We ran DFT-r2SCAN on Cd3SSeTe in P3m1 and found that its single-crystal elastic constant C33 is 80.07 GPa, its single-crystal elastic constant C44 is 12.71 GPa, its Poisson's ratio ν_H in the Hill approximation is 0.359, its polycrystalline longitudinal sound velocity is 3.584 km s⁻¹, its transverse sound velocity v_t of the polycrystalline aggregate is 1.679 km s⁻¹ and its Θ_D (elastic) is 181.9 K.
When w-BN in P63mc is calculated with DFT-PBEsol, the single-crystal elastic constant C33 is 1052 GPa and the single-crystal elastic constant C44 is 333.1 GPa.
Measurements on AlN (P63mc) find a C33 of 389 GPa, a C44 of 118 GPa, a Poisson's ratio of 0.24 (ceramic, 298 K, hot-pressed), a Vickers hardness of 1200 kgf/mm² (hexagonal), a longitudinal speed of sound of 10127 m/s, or 10.127 km/s (wurtzite) and a transverse speed of sound of 6333 m/s (wurtzite). We ran DFT-PBEsol on wurtzite AlN in P63mc and found that its single-crystal elastic constant C33 is 353.2 GPa, its single-crystal elastic constant C44 is 111.1 GPa, its Poisson's ratio ν_H in the Hill approximation is 0.252, its empirical Vickers hardness estimate is 17.98 GPa, its polycrystalline longitudinal sound velocity is 10.51 km s⁻¹ and its transverse sound velocity v_t of the polycrystalline aggregate is 6.050 km s⁻¹.
Experimentally, InP (F-43m) has a Poisson's ratio of 0.292 (isotropic average of measured elastic constants), a nanoindentation hardness of 6.41 GPa and a transverse speed of sound of 3.1 km/s. Experimentally, InP (zincblende, F-43m) has a longitudinal speed of sound of 5.13 km/s (300 K). When wurtzite InP in P6₃mc, #186 is calculated with AM05, the single-crystal elastic constant C33 is 126.2 GPa, the single-crystal elastic constant C44 is 26.92 GPa, the Poisson's ratio ν_H in the Hill approximation is 0.284, the empirical Vickers hardness estimate is 4.858 GPa, the polycrystalline longitudinal sound velocity is 4.781 km s⁻¹ and the transverse sound velocity v_t of the polycrystalline aggregate is 2.626 km s⁻¹.
When 2H-WTe₂ is calculated with LDA+SOC, the single-crystal elastic constant C33 is 52.94 GPa, the single-crystal elastic constant C44 is 26.70 GPa and the Poisson's ratio ν_H in the Hill approximation is 0.166.
When InGa₂P₃ in I4̄m2, #119 is calculated with DFT-PBEsol, the single-crystal elastic constant C33 is 120.3 GPa, the single-crystal elastic constant C44 is 55.55 GPa, the Poisson's ratio ν_H in the Hill approximation is 0.263, the empirical Vickers hardness estimate is 6.630 GPa, the polycrystalline longitudinal sound velocity is 5.559 km s⁻¹ and the transverse sound velocity v_t of the polycrystalline aggregate is 3.153 km s⁻¹.
We ran DFT-r2SCAN on theta-TaN in P6̄m2, #187 and found that its single-crystal elastic constant C33 is 863.9 GPa and its single-crystal elastic constant C44 is 250.9 GPa.
When Al0.5Ga0.5Sb (alloy, F-43m) is measured, the Knoop hardness is 335 kgf/mm² (polycrystal). We ran DFT-PBE on GaAlSb₂ in P4̄m2, #115 and found that its single-crystal elastic constant C33 is 75.57 GPa, its single-crystal elastic constant C44 is 36.62 GPa, its Poisson's ratio ν_H in the Hill approximation is 0.247, its empirical Vickers hardness estimate is 4.426 GPa, its polycrystalline longitudinal sound velocity is 4.303 km s⁻¹ and its transverse sound velocity v_t of the polycrystalline aggregate is 2.495 km s⁻¹.
We ran DFT-PBEsol on TaW₂CN₂ in P6̄m2, #187 and found that its single-crystal elastic constant C33 is 882.5 GPa, its single-crystal elastic constant C44 is 228.9 GPa, its direction-averaged ω_p is 4.753 eV, its intraband plasma frequency ω_p (E ∥ ab) is 4.759 eV, its ω_p ∥ c is 4.740 eV and its ⟨ρλ⟩ (orientational average) is 12.10 10⁻¹⁶ Ω m².
We ran DFT-PBE on MgGa₂P₂ in P6₃/mmc, #194 and found that its single-crystal elastic constant C33 is 134.9 GPa, its single-crystal elastic constant C44 is 33.10 GPa, its Poisson's ratio ν_H in the Hill approximation is 0.243, its polycrystalline longitudinal sound velocity is 5.702 km s⁻¹, its transverse sound velocity v_t of the polycrystalline aggregate is 3.323 km s⁻¹ and its Θ_D (elastic) is 406.4 K.
We ran DFT-PBE on PtAu in P4/mmm, #123 and found that its single-crystal elastic constant C33 is 215.6 GPa and its single-crystal elastic constant C44 is 39.64 GPa.
When Ruddlesden-Popper Sr2SnO4 in I4/mmm (at 4 GPa) is calculated with DFT-PBE, the single-crystal elastic constant C33 is 252.3 GPa, the single-crystal elastic constant C44 is 60.90 GPa, the Poisson's ratio ν_H in the Hill approximation is 0.275, the polycrystalline longitudinal sound velocity is 6.205 km s⁻¹, the transverse sound velocity v_t of the polycrystalline aggregate is 3.459 km s⁻¹ and the Θ_D (elastic) is 466.3 K.